Calculated properties

Sr2Ca6RhAu (Fm-3m) by DFT (r2SCAN) (remark: metallic, and in good metals electrons carry most of the heat) -> B/G 1.86, longitudinal sound velocity 3.77 km/s, transverse sound velocity 2.11 km/s, average sound velocity 2.35 km/s, Debye temperature 208 K, minimum lattice contribution to the thermal conductivity 0.39 W/mK
O1 S3 Zr2 (C2/m, monoclinic) by DFT (r2SCAN) -> B/G 1.73, longitudinal sound velocity 4.98 km/s, transverse sound velocity 2.85 km/s, average sound velocity 3.16 km/s, Debye temperature 353 K, minimum lattice contribution to the thermal conductivity 0.84 W/mK
Al1 Cr1 F6 Ga1 (C2, monoclinic) by r2SCAN+U -> B/G 2.60, longitudinal sound velocity 3.87 km/s, transverse sound velocity 1.95 km/s, average sound velocity 2.19 km/s, Debye temperature 264 K, minimum lattice contribution to the thermal conductivity 0.71 W/mK
Bi1 H1 O6 Se2 (Cmc21, orthorhombic) by r2SCAN+rVV10 -> B/G 1.84, longitudinal sound velocity 2.25 km/s, transverse sound velocity 1.26 km/s, average sound velocity 1.41 km/s, Debye temperature 165 K, minimum lattice contribution to the thermal conductivity 0.41 W/mK
Cs3 I5 Mn1 (I4/mcm, tetragonal) by r2SCAN+U+rVV10 -> B/G 1.70, longitudinal sound velocity 2.18 km/s, transverse sound velocity 1.25 km/s, average sound velocity 1.39 km/s, Debye temperature 115 K, minimum lattice contribution to the thermal conductivity 0.20 W/mK
Mo3 Ru1 V4 (Pmmm, orthorhombic) by DFT (r2SCAN) (remark: metallic, and in good metals electrons carry most of the heat) -> B/G 2.45, longitudinal sound velocity 6.61 km/s, transverse sound velocity 3.40 km/s, average sound velocity 3.81 km/s, Debye temperature 470 K, minimum lattice contribution to the thermal conductivity 1.3 W/mK
Pt1 Y4 Zn3 (P4/mmm, tetragonal) by DFT (r2SCAN) (remark: metallic, and in good metals electrons carry most of the heat) -> B/G 1.97, longitudinal sound velocity 4.24 km/s, transverse sound velocity 2.33 km/s, average sound velocity 2.60 km/s, Debye temperature 275 K, minimum lattice contribution to the thermal conductivity 0.63 W/mK
Fe1 Mn1 Si2 (Fm-3m, cubic) by DFT (r2SCAN) (remark: metallic, and in good metals electrons carry most of the heat) -> B/G 1.94, longitudinal sound velocity 8.12 km/s, transverse sound velocity 4.48 km/s, average sound velocity 5.00 km/s, Debye temperature 683 K, minimum lattice contribution to the thermal conductivity 2.0 W/mK
ordered Zr0.5Ti0.5Mn2 (R3m, rhombohedral) by DFT (r2SCAN) (remark: metallic, and in good metals electrons carry most of the heat) -> B/G 0.87, longitudinal sound velocity 5.33 km/s, transverse sound velocity 3.59 km/s, average sound velocity 3.92 km/s, Debye temperature 468 K, minimum lattice contribution to the thermal conductivity 1.1 W/mK
Br2 Cl5 Mg2 Rb3 (I4/mmm, tetragonal) by r2SCAN+rVV10 -> B/G 2.17, longitudinal sound velocity 3.77 km/s, transverse sound velocity 2.02 km/s, average sound velocity 2.25 km/s, Debye temperature 222 K, minimum lattice contribution to the thermal conductivity 0.47 W/mK
Cr1 In1 Mn1 O4 (Imma, orthorhombic) by r2SCAN+U -> B/G 2.67, longitudinal sound velocity 6.55 km/s, transverse sound velocity 3.28 km/s, average sound velocity 3.68 km/s, Debye temperature 478 K, minimum lattice contribution to the thermal conductivity 1.4 W/mK
Cu4 Ge2 La1 (Cmmm, orthorhombic) by DFT (r2SCAN) (remark: metallic, and in good metals electrons carry most of the heat) -> B/G 2.02, longitudinal sound velocity 4.77 km/s, transverse sound velocity 2.61 km/s, average sound velocity 2.91 km/s, Debye temperature 341 K, minimum lattice contribution to the thermal conductivity 0.86 W/mK
Al2 La1 Pd1 Pt2 (P-3m1, trigonal) by DFT (r2SCAN) (remark: metallic, and in good metals electrons carry most of the heat) -> B/G 3.00, longitudinal sound velocity 4.20 km/s, transverse sound velocity 2.02 km/s, average sound velocity 2.27 km/s, Debye temperature 254 K, minimum lattice contribution to the thermal conductivity 0.65 W/mK
Cu1 Nb1 Pd1 (P-6m2, hexagonal) by DFT (r2SCAN) (remark: metallic, and in good metals electrons carry most of the heat) -> B/G 3.21, longitudinal sound velocity 5.27 km/s, transverse sound velocity 2.47 km/s, average sound velocity 2.79 km/s, Debye temperature 339 K, minimum lattice contribution to the thermal conductivity 0.95 W/mK
D019 Ni3In by DFT (r2SCAN) (remark: metallic, and in good metals electrons carry most of the heat) -> B/G 2.59, longitudinal sound velocity 5.16 km/s, transverse sound velocity 2.61 km/s, average sound velocity 2.92 km/s, Debye temperature 373 K, minimum lattice contribution to the thermal conductivity 1.1 W/mK; vs measured: Debye temperature 297 K (single crystal, calorimetric, low-temperature specific heat)
Cu1 F1 Nb1 O3 (P-1, triclinic) by DFT (r2SCAN) -> B/G 2.12, longitudinal sound velocity 5.57 km/s, transverse sound velocity 3.00 km/s, average sound velocity 3.35 km/s, Debye temperature 430 K, minimum lattice contribution to the thermal conductivity 1.2 W/mK
Co1 Mn1 Sb1 (Fm-3m, cubic) by DFT (r2SCAN) (remark: metallic, and in good metals electrons carry most of the heat) -> B/G 1.46, longitudinal sound velocity 4.95 km/s, transverse sound velocity 2.96 km/s, average sound velocity 3.28 km/s, Debye temperature 382 K, minimum lattice contribution to the thermal conductivity 0.93 W/mK
Ag2 Cr1 Ga1 O4 (P-3m1, trigonal) by r2SCAN+U -> B/G 3.33, longitudinal sound velocity 5.69 km/s, transverse sound velocity 2.63 km/s, average sound velocity 2.97 km/s, Debye temperature 386 K, minimum lattice contribution to the thermal conductivity 1.2 W/mK
Bi3 Ca2 Pt2 (C2/m, monoclinic) by r2SCAN+rVV10 (remark: metallic, and in good metals electrons carry most of the heat) -> B/G 3.97, longitudinal sound velocity 3.04 km/s, transverse sound velocity 1.32 km/s, average sound velocity 1.49 km/s, Debye temperature 151 K, minimum lattice contribution to the thermal conductivity 0.37 W/mK
Au8Zn2Ga (C2/m) by DFT (r2SCAN) (remark: metallic, and in good metals electrons carry most of the heat) -> B/G 6.38, longitudinal sound velocity 3.06 km/s, transverse sound velocity 1.10 km/s, average sound velocity 1.25 km/s, Debye temperature 145 K, minimum lattice contribution to the thermal conductivity 0.44 W/mK
Ir5 Mg1 Mo4 (P4/mmm, tetragonal) by DFT (r2SCAN) (remark: metallic, and in good metals electrons carry most of the heat) -> B/G 1.72, longitudinal sound velocity 5.61 km/s, transverse sound velocity 3.21 km/s, average sound velocity 3.57 km/s, Debye temperature 433 K, minimum lattice contribution to the thermal conductivity 1.1 W/mK
B6 Ta4 Ti1 (Cmmm, orthorhombic) by DFT (r2SCAN) (remark: metallic, and in good metals electrons carry most of the heat) -> B/G 1.24, longitudinal sound velocity 7.10 km/s, transverse sound velocity 4.42 km/s, average sound velocity 4.87 km/s, Debye temperature 663 K, minimum lattice contribution to the thermal conductivity 1.8 W/mK
K2Hg3Ge2S8 (C2) by r2SCAN+rVV10 -> B/G 2.08, longitudinal sound velocity 2.97 km/s, transverse sound velocity 1.61 km/s, average sound velocity 1.79 km/s, Debye temperature 181 K, minimum lattice contribution to the thermal conductivity 0.40 W/mK
Pd2 Sc7 Se2 (Imm2, orthorhombic) by DFT (r2SCAN) (remark: metallic, and in good metals electrons carry most of the heat) -> B/G 2.19, longitudinal sound velocity 5.23 km/s, transverse sound velocity 2.79 km/s, average sound velocity 3.11 km/s, Debye temperature 338 K, minimum lattice contribution to the thermal conductivity 0.80 W/mK
Ge1 N3 Sc4 (P63/mmc, hexagonal) by DFT (r2SCAN) (remark: metallic, and in good metals electrons carry most of the heat) -> B/G 1.35, longitudinal sound velocity 8.38 km/s, transverse sound velocity 5.12 km/s, average sound velocity 5.65 km/s, Debye temperature 710 K, minimum lattice contribution to the thermal conductivity 1.8 W/mK
As2 Ca2 Mn1 (Ibam, orthorhombic) by DFT (r2SCAN) -> B/G 2.00, longitudinal sound velocity 4.79 km/s, transverse sound velocity 2.62 km/s, average sound velocity 2.93 km/s, Debye temperature 302 K, minimum lattice contribution to the thermal conductivity 0.67 W/mK
As2 Ni2 O8 Sr1 (R-3, rhombohedral) by r2SCAN+U -> B/G 1.61, longitudinal sound velocity 5.13 km/s, transverse sound velocity 2.99 km/s, average sound velocity 3.32 km/s, Debye temperature 430 K, minimum lattice contribution to the thermal conductivity 1.2 W/mK
Al3 C3 Dy1 (P63/mmc, hexagonal) by DFT (r2SCAN) -> B/G 1.14, longitudinal sound velocity 8.31 km/s, transverse sound velocity 5.28 km/s, average sound velocity 5.80 km/s, Debye temperature 745 K, minimum lattice contribution to the thermal conductivity 2.0 W/mK
Ag2 Hf1 O6 Te1 (Fm-3m, cubic) by DFT (r2SCAN) -> B/G 2.02, longitudinal sound velocity 6.24 km/s, transverse sound velocity 3.41 km/s, average sound velocity 3.80 km/s, Debye temperature 488 K, minimum lattice contribution to the thermal conductivity 1.4 W/mK
K1 Se6 Th2 (Immm, orthorhombic) by r2SCAN+rVV10 (remark: metallic, and in good metals electrons carry most of the heat) -> B/G 1.79, longitudinal sound velocity 3.49 km/s, transverse sound velocity 1.98 km/s, average sound velocity 2.20 km/s, Debye temperature 214 K, minimum lattice contribution to the thermal conductivity 0.44 W/mK
BaLaAgTe3 (Cmcm) by r2SCAN+rVV10 -> B/G 2.50, longitudinal sound velocity 3.01 km/s, transverse sound velocity 1.54 km/s, average sound velocity 1.73 km/s, Debye temperature 158 K, minimum lattice contribution to the thermal conductivity 0.32 W/mK
Cd1 Te1 (P63/m, hexagonal) by r2SCAN+rVV10 -> B/G 4.61, longitudinal sound velocity 2.87 km/s, transverse sound velocity 1.18 km/s, average sound velocity 1.33 km/s, Debye temperature 114 K, minimum lattice contribution to the thermal conductivity 0.24 W/mK; vs measured: Cd1 Te1 (zinc blende, F-43m): Debye temperature 163 K (from elastic constants); Cd1 Te1 (zincblende, F-43m): longitudinal speed of sound 3.35 km/s, transverse speed of sound 1.7 km/s (300 K)